DFT results

At the PBE0 level, hexagonal YAlO3 (based on the r2SCAN crystal structure) shows a calculated Eg^dir of 6.43 eV.

According to vdW-DF2, EuIr2Si2 (space group I4/mmm, No. 139) has a site-resolved spin magnetic moment of Eu of 6.70 Bohr magnetons.

At the B3LYP level, Gd3Ga5O12 (space group Ia-3d) shows a single-crystal elastic constant C33 of 268 GPa, a single-crystal elastic constant C44 of 89.1 GPa and a single-crystal elastic constant C66 of 89.1 GPa. Experimentally, it has a C44 of 90.2 GPa (garnet, single crystal, 293 K, sample labelled [100]).

According to revPBE+D3, LuIr2 (space group Fd-3m, No. 227) has a V/N of 17.0 Å³ per atom. Experiment gives it a volume of 17.18 Å³/atom (diffraction).

According to revTPSS, wurtzite-stannite Cu2ZnSiS4 has a ΔEf of -0.46 eV per atom.

According to G₀W₀@r²SCAN, plus r²SCAN's shift by spin-orbit coupling, rock salt SrO (space group Fm-3m, No. 225) (based on the r2SCAN crystal structure) has a calculated electronic band gap of 5.60 eV. As measured, SrO (Fm-3m) has a band gap of 5.7 eV.

At the OFR2 level, TaPt3 (space group P2_1/m, No. 11) shows a V/N of 15.4 Å³ per atom. Experiment gives TaPt3 (P21/m) a volume of 15.35 Å³/atom (diffraction).

According to LAK, PbB4O7 (space group Pmn2_1, No. 31) has a V/N of 8.8 Å³ per atom. In experiments on it, the volume is 8.58 Å³/atom (293 K, diffraction).

According to rev-vdW-DF2, B2 ZrCo has an a-axis length of 3.163 angstrom. In the lab, it shows a = 3.194 Å (diffraction).

According to optB86b-vdW, NaCl-type YbS has a V/N of 21.0 Å³ per atom. In experiments on it, the volume is 22.87 Å³/atom (diffraction).

At the BEEF-vdW level, CuAl2-type Zr2Ni shows a K0 of 118 GPa. In the lab, Zr2Ni (I4/mcm) shows a bulk modulus of 119 GPa (CuAl2 (C16) type, extrapolated to 0 K).

At the DFT-PBEsol level, TbB4 (space group P4/mbm) shows a K0 of 188 GPa. As measured, it has a bulk modulus of 176.1 GPa (powder, 295 K, diamond-cell XRD to 10 GPa).

At the revPBE level, lillianite (Pb3Bi2S6) (remark: it relaxed far from the starting structure) shows a ΔEf of -0.41 eV per atom.

At the AM05 level, L12 ThRh3 shows an a-axis length of 4.062 angstrom. When it is measured, a = 4.139 Å (Cu3Au type).

At the PBE0 level, ottemannite Sn2S3 (space group Pnma, No. 62) shows a ΔEf of -0.44 eV per atom. As measured, Sn2S3 (Pnma) has a formation enthalpy of -263.6 kJ/mol (orthorhombic, 298 K).

According to revPBE+D3, antifluorite K2O has a calculated Eg^dir of 2.52 eV.

According to r²SCAN+D3, iridarsenite (IrAs2) (space group P2_1/c, No. 14) has a ΔEf of -0.58 eV per atom.

At the AM05 level, Cr3B4 (space group Immm, No. 71) shows a site-resolved spin magnetic moment of Cr of 0.00 Bohr magnetons.

According to r²SCAN+D4, LaOs4Sb12 (space group Im-3) has a ΔEf of -0.27 eV per atom.

At the an optimally tuned hybrid with spin-orbit coupling level, AgSbO3 (space group Fd-3m, No. 227) (based on the r2SCAN crystal structure) shows a calculated Eg^dir of 3.73 eV. Experimentally, it has a band gap of 2.3 eV (powder, spectroscopic ellipsometry).

According to DFT (r2SCAN), alpha-BeH2 (space group Ibam, No. 72) has a calculated electronic band gap of 6.00 eV.

At the LAK level, Cs3As (space group P6_3cm, No. 185) shows an a-axis length of 10.939 angstrom and a unit-cell parameter c of 11.344 angstrom. Experimentally, Cs3As (P63cm) has a = 10.783, c = 11.147 Å (single crystal, 293 K, single-crystal X-ray diffraction).

At the BLYP level, CaO shows a longitudinal velocity of sound of 7.83 km/s, a transverse sound velocity of 4.72 km/s and a characteristic Debye temperature Θ of 638 K. Experimentally, it has a longitudinal speed of sound of 7.945 km/s (lime, polycrystal, 298 K, 98% dense, ultrasonic interferometry), a transverse speed of sound of 4.739 km/s (rock salt, 273 K, Hill average of single-crystal constants, ultrasonic pulse) and a Debye temperature of 673 K (298 K, from elastic constants, sound velocities).

At the HSEsol level, chalcopyrite CuInS2 (space group I-42d, No. 122) shows a calculated electronic band gap of 1.27 eV. Experiment gives it a band gap of 1.5 eV (chalcopyrite, 298 K).

According to DFT (r2SCAN), WCl4 (space group C2/m, No. 12) has an atomization energy per atom of 3.66 eV per atom. In experiments on it, the cohesive energy is 3.76 eV per atom (heats of formation).

At the vdW-DF3-opt2 level, CaV2O6 (space group C2/m, No. 12) shows an a-axis length of 9.911 angstrom, a b-axis lattice constant of 3.637 angstrom, a unit-cell parameter c of 7.132 angstrom and a crystallographic angle β of 104.56 °. As measured, CaV2O6 (C2/m) has a = 10.049, b = 3.671, c = 7.033 Å (powder XRD, on the paper's own axes).

According to RPBE, monazite-type SmPO4 (remark: of the electrons alone, at long wavelengths) has a refraction index of 1.85 and a birefringence magnitude of 0.0897.

At the HSE06+D3 level, rutile NiF2 (remark: D3 may have made this false) shows an a-axis length of 4.648 angstrom and a unit-cell parameter c of 3.072 angstrom. Measurements on NiF2 (P42/mnm) find a = 4.65, c = 3.083 Å (rutile).

At the DFT-PBE level, Pd2ZrGa (space group Fm-3m, No. 225) shows a V/N of 16.9 Å³ per atom.

At the r²SCAN+rVV10 level, AlB2-type CrB2 (space group P6/mmm) (remark: in its own antiferromagnetic order) shows a net spin moment of 0.00 μ_B/atom.

According to vdW-DF-cx, rutile TiO2 (space group P42/mnm) has a G (polycrystalline average) of 108 GPa, a polycrystalline elastic modulus E of 280 GPa, a ν_iso of 0.293, a single-crystal elastic constant C11 of 270 GPa, a single-crystal elastic constant C12 of 198 GPa and a single-crystal elastic constant C13 of 159 GPa. When TiO2 (P42/mnm) is measured, the shear modulus is 111.5 GPa (rutile, polycrystal, 298 K), the Young's modulus is 284.2 GPa (density 4250 kg/m3, read from graph), the Poisson's ratio is 0.28 (296 K, purity 99.6%, sample density 4.01 g/cm3), the C11 is 266 GPa (rutile, single crystal), the C12 is 173.3 GPa (rutile, single crystal) and the C13 is 149.57 GPa (rutile, single crystal, 298 K).

According to PBE0, Cs2CuNbSe4 (space group Fddd) (on the r2SCAN+rVV10 structure) has a calculated electronic band gap of 3.25 eV.